According to GW (G0W0@PBE), zinc blende InP [F-43m] (under uniaxial strain of +2.4% in the [110] direction) has a theoretical direct gap E_g,dir of 1.036 eV. In experiments on unstrained InP (F-43m), the band gap is 1.35 eV (300 K).
According to GW (G0W0@PBE), 3C-SiC [F-43m] has a theoretical band gap of 2.22 eV. Measurements on it find a band gap of 2.4 eV (3C, indirect).
According to PBEsol, 2H-AgGaO2 [P6_3/mmc] has a theoretical direct gap E_g,dir of 1.839 eV. Experiment gives AgGaO2 (Pna21) a band gap of 2.19 eV (powder).
At the PW91 level, D022 VAl3 [I4/mmm] shows an E_form of -0.29 eV atom⁻¹. When VAl3 (I4/mmm) is measured, the formation enthalpy is -111 kJ/mol, or -0.288 eV per atom (at 298 K, by calorimetry).
According to PBEsol, VNbC2 [P-6m2] has an ab-plane ρ × λ of 10.59 10⁻¹⁶ Ω m² and a ρ_0λ along c of 5.686 10⁻¹⁶ Ω m².
At the PBEsol level, hcp Re [P6_3/mmc] (+2.4% (0001) biaxial strain, out-of-plane dimension fixed) (remark: doubtful) shows a mean magnitude of the group velocity on the Fermi surface of 4.543 10⁵ m/s.
At the r2SCAN level, ZrWN [P3m1] shows an ab-plane ρ × λ of 13.65 10⁻¹⁶ Ω m² and a ρ_0λ along c of 12.11 10⁻¹⁶ Ω m².
At the GLLB-SC level, c-BP (at 12 GPa) shows a directionally averaged hole effective mass (harmonic mean) of 0.291 m0.